r2SCAN+D3(BJ) run on tetragonal Ru2LaSi2N (I4/mmm, #139) finished: density of states within about 0.2 eV of the Fermi energy = 0.242 states/eV per atom
PBEsol run on tetragonal MgCu2SiS4 (I-42m, #121) finished: elastic Debye temperature θ_D = 371.6 K
PBEsol run on monoclinic CaLi2Br4 (C2/m, #12) finished: compression modulus = 12 GPa
MS-B86bl run on monoclinic Sn3Cd3Se2Te4 (C2/m, #12) finished: E_form = -0.28 eV atom⁻¹
LDA run on cubic AlCoIrTi (F-43m, #216) finished: E_form = -0.84 eV atom⁻¹
HSE06 run on rhombohedral ScCsSe2 (R-3m, #166) finished: computed electronic band gap = 2.24 eV
r2SCAN run on orthorhombic BiMoAs (Cmc2_1, #36) finished: E_form = 0.22 eV atom⁻¹
TPSS run on tetragonal Mo2Si (I4/mmm, #139) finished: density of states within about 0.2 eV of the Fermi energy = 0.636 states/eV per atom, average electron speed at the Fermi level = 4.163 10⁵ m/s
PBEsol run on hexagonal Rh5Mg (P-62m, #189) finished: basal-plane ρλ = 15.03 10⁻¹⁶ Ω m², (ρλ)_c = 12.91 10⁻¹⁶ Ω m², VRH Poisson's ratio = 0.300, longitudinal sound speed in the polycrystalline material = 5.727 km s⁻¹, speed of sound (shear waves, polycrystal) = 3.060 km s⁻¹, elastic Debye temperature θ_D = 423.5 K
MEAM (force field) run on B19 VPt (Pmma) finished: V/N = 14.0 Å³/atom [experimental value: VPt (P4/mmm): volume 14.08 Å³/atom (diffraction)]
AM05 run on orthorhombic CuAg4NCl2 (Immm, #71) finished: computed electronic band gap = 0.00 eV
PBEsol run on orthorhombic AlZn2Au3 (Cmmm, #65), under an applied pressure of 7.5 GPa finished: V/N = 14.8 Å³/atom